First-principles data

orthorhombic AuGa3 (Amm2, #38), (001) in-plane biaxial strain of +4.5%, no out-of-plane cell relaxation
functional: DFT-PBEsol
remark: doubtful
energy relative to the unstrained cell: 27.05 meV/atom

MgPb3Se2Te2 (P3m1)
functional: PET-OMat-S (machine-learned potential)
formation energy: -0.49 eV/atom

tetragonal FeNi3 (I4/mmm, #139)
functional: DFT-PBE
magnetic moment: 1.15 μB/atom
experiment: FeNi3 (Cu3Au type, Pm-3m): saturation moment per atom = 1.2 μB (0 K, ordered state)

MnCo3 (P4/mmm), +1% biaxial strain in the (001) plane
functional: r²SCAN+rVV10
density of states within about 0.2 eV of the Fermi level: 0.780 states/eV per atom
mean Fermi velocity: 2.847 10⁵ m/s
spin polarisation near the Fermi level: -64.11 %
largest spin moment on one atom: 3.334 μB
experiment: unstrained Co0.75Mn0.25 (alloy, Fm-3m): ordered moment = 0.6 μB (for Co, average moment)

cubic CaMoO6Sr2 (Fm-3m, #225), at a pressure of 3 GPa
functional: DFT-PBE
remark: doubtful
hole mass (harmonic mean over directions): 1.578 m_e

rhombohedral NaNbO3 (R3m, #160), (0001)-plane biaxial strain: +2.4%
functional: DFT-PBE
energy relative to the unstrained cell: 10.86 meV/atom
mean in-plane stress, positive in tension: 5.590 GPa

trigonal Al3AsPSb (P3m1, #156)
functional: DFT-PBEsol
elastic Debye temperature: 367.2 K

GeSbTe4Y, two-dimensional crystal
functional: DFT-r2SCAN
remark: doubtful: so small a gap may close between the k-points
calculated band gap: 0.06 eV

hexagonal BP (P-6m2, #187), (0001) in-plane biaxial strain of +2%, no out-of-plane cell relaxation
functional: GFN1-xTB (tight binding)
lowest optical phonon at the zone centre (negative if imaginary): -238.1 cm⁻¹

rhombohedral As2CoNiSi2 (R3m, #160), sheared by +3.6% between the [1-100] and [11-20] axes
functional: DFT-PBE
density of states within about 0.2 eV of the Fermi level: 0.457 states/eV per atom
energy relative to the unstrained cell: 1.375 meV/atom
shear stress: 0.804 GPa

hcp Pd (P63/mmc), +2% biaxial strain in the (10-10) plane, other dimensions held
functional: DFT-r2SCAN
density of states within about 0.2 eV of the Fermi level: 2.240 states/eV per atom
energy relative to the unstrained cell: 13.23 meV/atom
mean in-plane stress, positive in tension: 6.736 GPa

tetragonal CoFe2Pd (P4/mmm, #123)
functional: AM05
density of states within about 0.2 eV of the Fermi level: 0.968 states/eV per atom
mean Fermi velocity: 3.650 10⁵ m/s
spin polarisation near the Fermi level: -66.41 %
largest spin moment on one atom: 2.758 μB